Computed values

formula & symmetry & system & theory & remark & result & experiment \\
\hline
BaCdPF & P4/nmm & neutral Ba vacancy, 32-atom cell, from the pure elements & PBE+D3(BJ) & doubtful: it includes the strain energy of another functional's geometry & formation enthalpy 6.6 eV & - \\
theta-Al2O3 & C2/m & (110) surface, 5.7 Å film & r2SCAN meta-GGA & - & E$_{vac}$ − E$_{CBM}$ 2.9 eV & Al2O3 (phase not stated): electron affinity 1.92 eV \\
beta-Si$_3$N$_4$ & - & (0001) slab, 4.4 Å film & DFT (PBEsol) & - & ionization potential 5.9 eV & - \\
Mg$_2$PtSi & - & slab model of the (10-10) surface, about 7 Å thick (on the ordered crystal's own axes), with Ag for the outermost Mg & DFT (PBEsol) & - & WF 4.5 eV & - \\
RuNiGe$_2$ & Pmn2$_1$ & (010) slab, 16.8 Å film & MS2 & - & calculated E$_{gap}$ 0.0 eV & - \\
BaZrTe$_6$ & Amm2 & free-standing 2D crystal, 1 layer & vdW-DF-C09 & doubtful: it includes the strain energy of another functional's geometry & E$_f$ -0.7 eV atom⁻¹ & - \\
PdCoOSe & R3m & (11-20) slab, 6.3 Å film & DFT-LDA & doubtful: it includes the strain energy of another functional's geometry & E$_{surf}$ 0.7 J/m2 & - \\
MgZn3O4 & P3m1 & - & PBEsol0 & - & calculated widest DOS gap near the Fermi level E$_F$ 3.477 eV; calculated energy gap between occupied and unoccupied states 3.477 eV & MgZn3O4 (alloy, P63mc): band gap 3.83 eV (film, optical absorption) \\
ordered W$_{0.5}$Mo$_{0.5}$SSe & P1 & neutral vacant selenium site (site 2 of 4), 24-atom cell, from the pure elements & r2SCAN+D3(BJ) & - & formation enthalpy 3.1 eV & - \\
Ge$_6$Se$_7$S$_5$ & P1 & - & DFT-LDA & doubtful: it includes the strain energy of another functional's geometry & E$_f$ -0.3 eV atom⁻¹ & - \\
kesterite Cu$_2$ZnSiSe$_4$ & - & gallium at the zinc position, 1 in 4 & PBEsol+D3 & doubtful: it includes the strain energy of another functional's geometry & energy of substitution 1.0 eV & - \\
orthorhombic GeSe & - & - & r2SCAN meta-GGA & doubtful: it includes the strain energy of another functional's geometry & E$_f$ -0.2 eV atom⁻¹ & formation enthalpy -50.3 kJ/mol (298.15 K, fluorine combustion calorimetry) \\
AlGaP2 & P-4m2 & neutral Al-on-Ga antisite, 32-atom cell & DFT (PBEsol) & - & mean outward relaxation of the nearest neighbours around the defect 0.005 Å; maximum change in position of a host atom 0.005 Å & - \\
chalcopyrite CdSiAs2 & I-42d & (110) surface, 8.5 Å film & r2SCAN meta-GGA & doubtful: it includes the strain energy of another functional's geometry & E$_{surf}$ 0.6 J/m2 & - \\
Si$_2$CGe & P3m1 & (11-20) slab, 3.4 Å film & DFT (PBEsol) & - & E$_{vac}$ − E$_{CBM}$ 4.3 eV & - \\
4H-GaSe & - & free-standing 2D crystal, 1 layer & PBE+D3(BJ) & - & E$_f$ -0.5 eV atom⁻¹ & - \\
Ta$_3$VZr$_4$C$_4$N$_4$ & P3m1 & - & DFT (PBEsol) & - & mass density 9.632 g/cm3; mean NN distance 2.220 Å; lattice parameter along the a axis 6.080 Å; c 5.724 Å; average distance d$_{avg}$ from Ta to the 6 nearest atoms 2.216 Å; average distance d$_{avg}$ from V to the 6 nearest atoms 2.189 Å & - \\
TiSnS4 & Imma & - & DFT (PBEsol) & without LO-TO splitting & top zone-centre optical mode 356 cm^-1 & - \\
MgSi & P-1 & (010) surface, 17.3 Å film & BLYP & - & electronic DOS in a window of about ±0.2 eV centered on the Fermi energy 0.296 states/eV per atom & - \\
ordered Sb$_2$Se$_{1.5}$Te$_{0.5}$S & Pm & - & DFT-LDA & - & highest zone-center phonon frequency of the computed cell 238.6 cm^-1; alloy formation enthalpy from the P2/m parent compounds Sb$_4$Se$_3$Te$_3$ and Sb$_4$Se$_3$S$_3$ -6.354 meV atom⁻¹ & - \\
Hf$_2$NbCN$_2$ & P3m1 & neutral vacant niobium site, 24-atom cell, from the pure elements & optB88-vdW & doubtful: it includes the strain energy of another functional's geometry & formation enthalpy 2.7 eV & - \\
Ti$_3$CN$_2$ & C2/c & (010) slab, 13.5 Å film & DFT (PBEsol) & - & WF 3.7 eV & - \\
MnCoFeNi$_5$ & P4/mmm & - & DFT (PBE) & - & magnetization M 1.3 μ_B/atom & - \\
ordered Si$_{0.5}$Ge$_{2.5}$N$_4$ & Pm & neutral vacant nitrogen site (site 2 of 8), 28-atom cell & DFT (PBE) & - & net spin magnetization integrated over the cell 1 μ_B; largest local spin magnetic moment μ$_{spin}$ 0.243 μ_B & - \\
NbW3S5Se3 & Cm & - & PBE+D3(BJ) & - & E$_f$ -0.9 eV atom⁻¹ & - \\
CoFe & Cmmm & (010) surface, 8.1 Å film & DFT (PBE) & - & mean NN distance 2.420 Å; film thickness measured between the outermost atomic centers 6.203 Å; shortest interatomic distance 2.380 Å & - \\
ZrTiO4 & P21 & (100) surface, 9.9 Å film & DFT (PBE) & - & ionization potential 7.3 eV & - \\
TaCu & R-3m & (11-20) slab, 5.5 Å film & WC & - & WF 3.8 eV & - \\
Si3GeO8 & Cmmm & Bi substituting for Si (site 2 of 2), 1 in 6 & DFT (PBE) & - & energy of substitution 7.2 eV & - \\
NaLiAl2O4 & C2/m & (010) surface, 5.7 Å film & SevenNet-l3i5 (machine-learned potential) & - & E$_{surf}$ 1.3 J/m2 & - \\
Ga$_2$Al$_2$N$_3$P & P3m1 & sulfur at the phosphorus position, 1 in 4 & DFT (PBEsol) & - & electronic DOS in a window of about ±0.4 eV centered on the Fermi energy 0.106 states/eV per atom & - \\
MnTiSe$_3$ & P1 & neutral vacant titanium site, 30-atom cell, from the pure elements & DFT-LDA & doubtful: it includes the strain energy of another functional's geometry & formation enthalpy 2.8 eV & - \\